Simulation summary

Calculations on an atomically thin sheet of P₂Te₂S with DFT (r2SCAN) (remark: doubtful: it includes the strain energy of another functional's geometry) yield a heat of formation of 0.2 eV atom⁻¹.
Calculations on RbNbO₃ (#221) with hybrid DFT (HSE06) yield a calculated band-gap energy of 2.6 eV.
With DFT-PBE, we obtain for ordered In₂S₂.₅Se₀.₅ (#5) (external pressure of 4 GPa) a mean atomic volume of 22 Å^3/atom.
With DFT (LDA), we obtain for Hf2ZrTiO8 (P-4m2) (+2.4% biaxial strain in the (001) plane, other dimensions held) an avg. NN distance rNN of 2.032 Å and a minimum distance from Zr to its nearest neighbors of 2.074 Å.
With DFT-PBE, we obtain for ScNbO4 (Cmmm) (+1.5% uniaxial strain along [100], other dimensions held) a lowest optical-branch frequency at the BZ center (negative for an imaginary mode) of -142.9 cm-1.
Calculations on an atomically thin sheet of ordered Ge₀.₅Sn₀.₅I₂ with DFT-PBE yield a heat of formation of -0.6 eV atom⁻¹.
Calculations on A15 Ti3Ir (Pm-3n) with DFT-PBEsol yield a D(E) averaged from about 0.2 eV below to about 0.2 eV above EF of 1.349 states/eV per atom.
With hybrid DFT (HSE06), we obtain for WS2 (P63/mmc) (+1% biaxial strain in the (0001) plane) a calculated smallest direct gap of 2.237 eV. Experimentally, unstrained WS2 (P63/mmc) has a smallest direct gap of 1.97 eV (spectroscopic ellipsometry).